LaYAgAl (No. 216) / DFT-r2SCAN / unit-cell edge length a 7.489 Å
ordered ZrI2.5Br0.5 (No. 38) / r2SCAN+D3(BJ) / unit-cell edge length a 6.530 Å / lattice constant b 12.78 Å / c-axis length 7.225 Å / crystal density 4.939 g/cm³ / average nearest-neighbor distance 2.832 Å / mean interatomic distance between zirconium and its 8 nearest neighbouring atoms 2.975 Å
K8CaSe9 (Cm), middle pair / DFT-r2SCAN / unit-cell edge length a 15.25 Å / lattice constant b 15.12 Å / c-axis length 10.69 Å / minimum Ca–Ca separation 4.396 Å
Mn2TiS4 (Cm) / DFT-PBEsol / unit-cell edge length a 11.91 Å / lattice constant b 3.199 Å / c-axis length 5.717 Å / crystal density 4.824 g/cm³ / average nearest-neighbor distance 2.266 Å / lattice parameter β (conventional cell) 115.4 deg
Tl2SnF2Cl4 (No. 12) / r2SCAN+rVV10 / unit-cell edge length a 8.996 Å / lattice constant b 9.866 Å / c-axis length 6.656 Å
PbTe (No. 63) / DFT-PBEsol / unit-cell edge length a 4.492 Å / lattice constant b 7.728 Å / c-axis length 7.810 Å / crystal density 8.203 g/cm³ / average nearest-neighbor distance 3.238 Å / mean interatomic distance between tellurium and its 6 nearest neighbouring atoms 3.239 Å [experiment: PbTe (rock salt, Fm-3m): density 8.164 g/cm³]
T′-phase La2CuO4, Ti incorporated on the La sublattice (TiLa), 1/10 substitution / DFT-PBEsol / unit-cell edge length a 3.943 Å / c-axis length 12.31 Å / average distance from the dopant site to its 4 nearest neighbors 1.899 Å / volumetric strain based on volume per atom -2.457 %
ordered MoSe0.75Te1.25 (No. 6), Sb incorporated on the Se sublattice (SbSe) (site 1 of 3), 1/6 substitution / r2SCAN+rVV10 / unit-cell edge length a 6.025 Å / lattice constant b 3.474 Å / c-axis length 13.69 Å / average distance from the dopant site to its 3 nearest neighbors 2.736 Å / volumetric strain based on volume per atom 0.345 %
LaCoIrGe2 (No. 119) / DFT-r2SCAN / unit-cell edge length a 4.111 Å / c-axis length 10.63 Å / crystal density 9.901 g/cm³ / average nearest-neighbor distance 2.577 Å / shortest interatomic distance 2.417 Å
Zr2PS2 (No. 166) / r2SCAN+D3(BJ) / unit-cell edge length a 3.674 Å / c-axis length 26.68 Å
BaCu2SnSe4 (No. 40), In incorporated on the Sn sublattice (InSn), 1/4 substitution / DFT-r2SCAN / unit-cell edge length a 11.02 Å / lattice constant b 11.42 Å / c-axis length 6.791 Å / average distance from the dopant site to its 4 nearest neighbors 2.595 Å / volumetric strain based on volume per atom -0.037 %
Sn4SbP2 (R-3m), In substituting for Sn (6-fold site), 1 in 16 / DFT-r2SCAN / unit-cell edge length a 4.093 Å / c-axis length 36.62 Å / average distance from the dopant site to its 6 nearest neighbors 2.967 Å / volumetric strain based on volume per atom -0.075 %
CuAlSTe (No. 24), Co incorporated on the Al sublattice (CoAl), 1/8 substitution / DFT-r2SCAN / unit-cell edge length a 5.629 Å / lattice constant b 5.640 Å / c-axis length 11.30 Å / average distance from the dopant site to its 4 nearest neighbors 2.421 Å / volumetric strain based on volume per atom -0.780 %
Nb3Au (Pm-3n), Mo substituting for Au, 1 in 8 / DFT-r2SCAN / unit-cell edge length a 5.217 Å / average distance from the dopant site to its 12 nearest neighbors 2.885 Å / volumetric strain based on volume per atom 0.017 %
YInSe3 (R3m), S substituting for Se (next to 1 In), 1 in 21 / r2SCAN+D3(BJ) / unit-cell edge length a 4.132 Å / c-axis length 28.89 Å / mean shortest interatomic distance from the doping site 2.434 Å / volumetric strain based on volume per atom -0.577 %
Cs2NaVO4 (No. 11) / DFT-r2SCAN / unit-cell edge length a 6.053 Å / lattice constant b 6.164 Å / c-axis length 8.320 Å / crystal density 4.325 g/cm³ / average nearest-neighbor distance 2.128 Å / lattice parameter β (conventional cell) 92.97 deg [experiment: a = 8.399, b = 6.247, c = 6.148 Å (diffraction, on the paper's own axes)]
Y5Pd4In (P4/mmm), La substituting for Y (14-fold site), 1 in 20 / DFT-r2SCAN / unit-cell edge length a 3.527 Å / c-axis length 18.19 Å / average distance from the dopant site to its 14 nearest neighbors 3.306 Å / volumetric strain based on volume per atom 0.689 %
α-GeTe (R3m), Ti substituting for Ge, 1 in 16 / DFT-r2SCAN / unit-cell edge length a 4.186 Å / c-axis length 10.96 Å / average distance from the dopant site to its 6 nearest neighbors 2.966 Å / volumetric strain based on volume per atom -1.044 %
SrPd2Ge2 (No. 139) / DFT-r2SCAN / unit-cell edge length a 4.392 Å / c-axis length 10.32 Å [experiment: a = 4.409, c = 10.127 Å (X-ray diffraction)]
VNCl4 (No. 2) / r2SCAN+D3(BJ) / unit-cell edge length a 5.887 Å / lattice constant b 7.093 Å / c-axis length 7.624 Å
Hf2Zr2S5Te3 (No. 6) / r2SCAN+D3(BJ) / unit-cell edge length a 6.485 Å / lattice constant b 3.718 Å / c-axis length 13.04 Å / crystal density 5.733 g/cm³ / average nearest-neighbor distance 2.629 Å / lattice parameter β (conventional cell) 94.23 deg
LiMnPO5 (No. 2), N incorporated on the P sublattice (NP), 1/4 substitution / DFT-HSE06 / unit-cell edge length a 5.019 Å / lattice constant b 5.145 Å / c-axis length 6.743 Å / average distance from the dopant site to its 4 nearest neighbors 1.375 Å / volumetric strain based on volume per atom -3.183 %
ordered Sr0.5Ca0.5Te2 (No. 125) / DFT-r2SCAN / unit-cell edge length a 6.975 Å / c-axis length 8.247 Å
Sc4CoPd2Zn (R-3m) / DFT-r2SCAN / unit-cell edge length a 4.606 Å / c-axis length 22.62 Å